Calculated properties

Tl2Hg3S4 in C2/c, #15 was studied in a fit to the RPA's screening (on r2SCAN's bands), where its screening parameter equals 1.23 Å⁻¹. Within DD-RSH-CAM with spin-orbit coupling, InGaBr2 in Pmma is found to have a calculated DD-RSH-CAM minimum direct gap minus fundamental gap of 0.33 eV. Within DFT-HSE06, InPS4 in Pc, #7 is found to have a calculated Eg (direct) of 3.39 eV. In experiments on InPS4 (I-4), the band gap is 3.44 eV. lanthanum oxide bromide (LaOBr) in P4/nmm, #129 was studied in DFT-r2SCAN, where its high-frequency dielectric constant equals 4.30, its minimum optical vibrational frequency equals 90 1/cm and its highest phonon frequency equals 528 1/cm.